Formula  Symmetry  Functional  Formation energy [eV per atom]  lab value
BeCaO2  P3121  r2SCAN  -3.07  -
Co17Hf2  R-3m  r2SCAN  -0.07  -
sodium orthotitanate (Na4TiO4)  P-1  r2SCAN  -2.34  -
sodium iodate (NaIO3)  R3m  r2SCAN  -0.86  NaIO3 (Pnma): formation enthalpy = -481.8 kJ/mol (298.15 K, National Bureau of Standards evaluation of thermochemical measurements)
AlFeO5Ti  Cmc21  r2SCAN  -2.77  -
PTO (PbTiO3)  R-3  HSE06+D3  -2.36  PbTiO3 (P4mm): formation enthalpy = -1195 kJ/mol (298 K)
Te2Br2Cl2  P1  r²SCAN+rVV10  -0.47  -
CdCu2GeS2Te2  C2  HSE06  -0.39  -
CaO6SnTi2  Pmm2  r2SCAN  -2.96  -
FeRh3Y2  P63/mmc  r2SCAN  -0.65  -
AsGeY2  Cmcm  r2SCAN  -1.38  -
Ni2O8Te3  C2/c  r²SCAN+U+rVV10  -1.21  -
Cd4SSe3  Pmn21  r²SCAN+rVV10  -0.74  -
AlFe6Ge  P4/mmm  r2SCAN  -0.13  -
Zr6CoAl2  P-62m  r2SCAN  -0.33  -
As4Si3  P-43m  r2SCAN  -0.05  -